Simulation summary

We ran PET-OMat-S (machine-learned potential) on monoclinic Li2H2SbCl (Pm, No. 6) and found that its lowest optical phonon at the zone centre (negative if imaginary) is -1212 cm⁻¹.
When SrCaRh3O8 (R3m) is calculated with MACE-MPA-0 (machine-learned potential), the volume is 13.7 Å³/atom.
We ran LDA on SrZnHf2O6 (P4/mmm) and found that its density is 7.757 g/cm³, its mean distance to the nearest neighbour is 2.169 Å, its lattice constant a is 4.019 Å, its lattice constant c is 8.030 Å and its mean distance from the Zn site to its 12 nearest neighbours is 2.842 Å.
We ran GGA-PBE on Zn2SiO4 (I-42d) (+6.75% shear strain between [110] and [001]) and found that its mean distance to the nearest neighbour is 1.745 Å, its shortest distance from Zn to its first shell of neighbours is 1.967 Å and its longest distance from Zn to its first shell of neighbours is 2.039 Å.
We ran SevenNet-0 (machine-learned potential) on Co2PAs2Cl (P21) and found that its shear modulus (Hill average) is 47.58 GPa and its Young's modulus (Hill average) is 121.9 GPa.
We ran r²SCAN on PdCoSi4 (P4/mmm) and found that its density of states within about 0.2 eV of the Fermi level is 0.208 states/eV per atom.
We ran GGA-PBEsol on monoclinic Mn3Fe4Co (C2/m, No. 12) (+1% strain applied along the [100] axis) and found that its lattice constant a is 7.949 Å, its lattice constant b is 5.507 Å, its lattice constant c is 5.613 Å, its density is 8.522 g/cm³, its mean distance to the nearest neighbour is 2.418 Å and its shortest distance from Fe to its first shell of neighbours is 2.418 Å.
We ran LDA on ScGaN2 (P4/mmm) and found that its shear modulus (Hill average) is 147.3 GPa, its Young's modulus (Hill average) is 361.8 GPa, its elastic constant C11 is 450.9 GPa, its elastic constant C12 is 77.77 GPa, its elastic constant C13 is 143.4 GPa and its elastic constant C33 is 364.3 GPa.
When tetragonal ZnCdO2 (P4/mmm, No. 123) ((100) plane strained biaxially by +1.2%) is calculated with SCAN, the density of states within about 0.2 eV of the Fermi level is 0.083 states/eV per atom, the energy relative to the unstrained cell is 2.333 meV/atom and the mean in-plane stress, positive in tension is 3.054 GPa.
When rhombohedral cadmium zirconate (R3c, No. 161) (+1.5% strain applied along the [1-100] axis) is calculated with GGA-PBEsol, the energy relative to the unstrained cell is 1.639 meV/atom and the uniaxial stress, positive in tension is 2.784 GPa.
We ran GGA-PBE on Ca3Al2N4 (C2/c) (-2% uniaxial strain along [001]) and found that its energy relative to the unstrained cell is 2.507 meV/atom and its uniaxial stress, positive in tension is -2.949 GPa.
When HfNbAlC (P-3m1) (on the lattice of TiNbAlC) is calculated with LAK, the calculated band gap is 0.00 eV.
We ran GGA-PBE on rhombohedral LaAl2BiO6 (R32, No. 155) (lattice fixed to that of LaSc2BiO6) and found that its mean distance to the nearest neighbour is 2.154 Å and its mean distance from the Al site to its 6 nearest neighbours is 2.074 Å.
We ran GGA-PBEsol on SnGeO4 (Imm2) (remark: doubtful: it includes the strain energy of another functional's geometry) and found that its energy relative to the Cmmm order is -0.876 meV/atom.
We ran LAK on a 2D form of Sn2SSe and found that its electron affinity is 3.04 eV.
We ran GGA-PBE on MoO2 (Fm-3m) and found that its largest spin moment on one atom is 1.808 μB and its energy relative to the rutile structure is 100.5 meV/atom.
When monoclinic Ge3Si3N8 (Pm, No. 6) ((100) plane strained biaxially by +2%) is calculated with HSE06@PBE, the calculated smallest direct gap is 4.284 eV.
When orthorhombic Ni3Fe (Pmmn, No. 59) is calculated with GGA-PBE, the volume is 11.1 Å³/atom. In experiments on Ni3Fe (Pm-3m), the volume is 11.14 Å³/atom (diffraction).
When rhombohedral MoSn3S8 (R-3m, No. 166) ((0001) plane strained biaxially by -1.2%) is calculated with PW91, the density of states within about 0.4 eV of the Fermi level is 0.479 states/eV per atom.
When hexagonal SnBi (P6_3/mmc, No. 194) is calculated with WC (remark: doubtful), the mean Fermi velocity is 6.874 10⁵ m/s.
We ran GGA-PBEsol on orthorhombic HfTiZr2O8 (C222, No. 21) and found that its volume is 13.4 Å³/atom.
We ran PBE+SOC on a sheet of CaHI (on the lattice of CaHBr) and found that its calculated smallest direct gap is 3.248 eV.
When wurtzite cadmium selenide (P6_3mc, No. 186) is calculated with GGA-PBE, the lowest optical phonon at the zone centre (negative if imaginary) is 34.53 cm⁻¹.
When orthorhombic Ag2PdCoF7 (Imma, No. 74) is calculated with PBE+U, the volume is 14.4 Å³/atom.
We ran LDA on tetragonal La2NiSnO6 (P4/mmm, No. 123) (lattice fixed to that of La2NiGeO6) and found that its density of states within about 0.2 eV of the Fermi level is 0.161 states/eV per atom and its spin polarisation near the Fermi level is 9.85 %.
We ran rev-vdW-DF2 on tetragonal BaSnO2 (P4mm, No. 99) and found that its hole mass (harmonic mean over directions) is 0.982 m_e, its shear modulus (Hill average) is 26.99 GPa, its Young's modulus (Hill average) is 70.47 GPa, its elastic constant C11 is 100.7 GPa and its elastic constant C12 is 82.49 GPa.
We ran GGA-PBE on hexagonal BaAu2 (P6/mmm, No. 191) and found that its mean Fermi velocity is 6.986 10⁵ m/s.
When orthorhombic FeCoNi (Imm2, No. 44) is calculated with GGA-PBEsol, the magnetic moment is 1.59 μB/atom. When Fe0.333Co0.333Ni0.333 (alloy, Fm-3m) is measured, the saturation moment per atom is 1.702 μB (5 K, SQUID magnetometry).
When orthorhombic In4N3As (Pmm2, No. 25) (pressurized to 10 GPa) is calculated with LDA, the volume is 16.5 Å³/atom.
We ran PET-OMat-S (machine-learned potential) on a 2D form of V2Cl3Br3 (lattice fixed to that of Ti2Cl3Br3) and found that its lowest optical phonon at the zone centre (negative if imaginary) is 67.47 cm⁻¹.
We ran GGA-PBEsol on GaAl3As4 (Cm) (Cm order with 42% unlike pairs) and found that its lattice constant a is 13.31 Å, its lattice constant b is 4.015 Å, its lattice constant c is 6.953 Å, its density is 4.087 g/cm³ and its mean distance to the nearest neighbour is 2.457 Å.
We ran MACE-MPA-0 (machine-learned potential) on tetragonal In2BAlN4 (I-4, No. 82) and found that its formation energy is -0.44 eV/atom.